Calculations on BaTeSe2 (space group P4mm) (+2% biaxial strain in the (001) plane, other dimensions held) with HSE06 hybrid DFT yield a mean Fermi velocity of 4.296 10⁵ m/s.
Calculations on cuprous oxide (space group Pn-3m) ((111) plane strained biaxially by +1.5%) with rigid-ion Morse (force field) yield an energy relative to the unstrained cell of 1.948 meV/atom and a mean in-plane stress, positive in tension of 1.702 GPa.
Calculations on S3TeZn4 (space group R3m) (-4.5% strain along [0001], no Poisson relaxation) with DFT (PBEsol) (remark: without LO-TO splitting) yield a highest zone-center phonon of 357 cm⁻¹.
With DFT (PBEsol), we obtain for BaLaO6SrTa (space group R3) a volume of 15 Å³ per atom.
Calculations on Al3N8Sc5 (space group Pmmm) with DFT (PBEsol) yield a volume of 10 Å³ per atom.
With HSE06 hybrid DFT, we obtain for As4CaSr5 (space group P-3m1) a theoretical smallest direct gap of 1.380 eV and a hole mass (harmonic mean over directions) of 0.346 m_e.
Calculations on AgInGeTe2S2 (space group C2) with r2SCAN meta-GGA yield a shear modulus (Hill average) of 14.18 GPa, a Young's modulus (Hill average) of 36.61 GPa, a highest zone-centre vibration of the computed cell of 359.4 cm⁻¹, an energy of mixing from AgInGeS4 and AgInGeTe4 in the I-4 structure of 15.24 meV/atom, a Poisson's ratio (Hill average) of 0.291 and a longitudinal speed of sound in a polycrystal of 3.116 km/s.
Calculations on AgCuP (space group F-43m) with r²SCAN+SOC yield a volume of 16 Å³ per atom.
With rev-vdW-DF2, we obtain for B2 MnPd (space group Pm-3m) (-1.2% biaxial strain in the (001) plane) (remark: not the ground state; doubtful) a mean Fermi velocity of 4.816 10⁵ m/s.
Calculations on N4TiVZr2 (space group P3m1) with DFT (PBEsol) yield an elastic constant C33 of 574.5 GPa, an elastic constant C44 of 89.62 GPa, a Poisson's ratio (Hill average) of 0.291, a longitudinal speed of sound in a polycrystal of 8.218 km/s, a transverse speed of sound in a polycrystal of 4.458 km/s and an elastic Debye temperature of 680.4 K.
Calculations on Pb3Te5Zn2 (space group R3m) with optB88-vdW yield a formation energy of -0.5 eV per atom.
Calculations on NbOCl2Br (space group C2/m) (at 4 GPa) with rVV10 yield a volume of 21 Å³ per atom.
With r2SCAN meta-GGA, we obtain for Cu2In2Sr (space group I4/mmm) a volume of 22 Å³ per atom.
With r2SCAN meta-GGA, we obtain for LiAlC2O6 (space group R-3) a formation energy of -2.1 eV per atom.
With r2SCAN meta-GGA, we obtain for Ag2CdSeSiTe3 (space group Cm) ((100) plane strained biaxially by -3.6%) a theoretical smallest direct gap of 0.720 eV.
Calculations on IrLaP2Ru (space group I-4m2) with HSE06 hybrid DFT yield a bulk modulus of 139 GPa.
With DFT-LDA, we obtain for Ca6HfSe8 (space group Fm-3m) a volume of 25 Å³ per atom.
Calculations on AlPd2Cu (space group Fm-3m) with DFT (PBEsol) yield a formation energy of -0.6 eV per atom.
With v2-sregTM, we obtain for B4HfV (space group Pmma) ((2+2) SL) a density of states within about 0.4 eV of the Fermi level of 0.372 states/eV per atom.
Calculations on InGaN2 (space group P-4m2) (+2% biaxial strain in the (100) plane) with HSE06 hybrid DFT yield a theoretical smallest direct gap of 1.117 eV. Experiment gives In0.5Ga0.5N (alloy, wurtzite, P63mc) a band gap of 1.75 eV (film, 295 K, optical absorption).
Calculations on Al2HfO5 (space group C2/c) with HSE06 hybrid DFT yield a theoretical smallest direct gap of 5.983 eV.
With DFT (PBEsol), we obtain for Mg2SeTe (space group R3m) a volume of 30 Å³ per atom.
Calculations on Pd4Pt (space group Fmmm) with EAM (force field) yield a volume of 15 Å³ per atom.
Calculations on Mo6TiV (space group P4/mmm) with r2SCAN meta-GGA yield a phonon-limited resistivity at 300 K of 6 μΩ cm.